Calculated properties

When Mg2ZnSi2 (P2/c) is calculated with PBEsol, the average volume per atom is 18.6 Å3/atom.

We ran Stillinger-Weber (force field) on ordered Hg0.5Zn0.5Se (P3m1) and found that its average volume per atom is 25.3 Å3/atom.

We ran PBEsol on ordered Cd0.5Zn0.5S0.75Te0.25 (P3m1) and found that its average volume per atom is 23.9 Å3/atom.

We ran PBE on hcp Pb and found that its average volume per atom is 31.7 Å3/atom. In the lab, it shows a volume of 29.31 Å³/atom (diffraction).

When GeS2-II is calculated with PBEsol, the average volume per atom is 23.3 Å3/atom. In the lab, it shows a volume of 22.88 Å³/atom (diffraction).

When ordered Sn0.0625Ge0.3125Si0.625 (P1) is calculated with PBEsol, the average volume per atom is 21.7 Å3/atom.

We ran r²SCAN on SrPbTiSnO6 (F-43m) and found that its average volume per atom is 12.8 Å3/atom.

We ran PET-MAD-S 1.6 (machine-learned potential) on ordered GaP0.8Sb0.2 (Imm2) and found that its average volume per atom is 21.7 Å3/atom.